BaLu2PdO5 (P4/mbm) (lattice parameters set to BaLa2PdO5 values) was studied in HSE06, where its nearest-neighbor distance averaged over all atoms equals 2.248 Å and its avg. NN distance at the Lu site (8 neighbors) equals 2.502 Å.

In the lab, unstrained Sb2S3 (antimonite, Pnma) shows a band gap of 1.7 eV. Within CAM-B3LYP, stibnite Sb2S3 (Pnma) (+1.5% shear strain between [001] and [010]) is found to have a computed VBM–CBM gap of 4.40 eV.

SrAg3Al2 (P6/mmm) (+1.5% uniaxial strain along [0001]) was studied in r2SCAN, where its mean density of states in a window of roughly ±0.2 eV centred on E_F equals 0.439 states/eV per atom, its energy difference ΔE with respect to the unstrained lattice equals 1.333 meV/atom and its axial stress under uniaxial loading (tensile positive) equals 1.354 GPa.

Experimentally, Ru (P63/mmc) has a volume of 13.55 Å³/atom (diffraction). Within PBEsol, Ru is found to have an atomic volume of 13.3 Å^3/atom.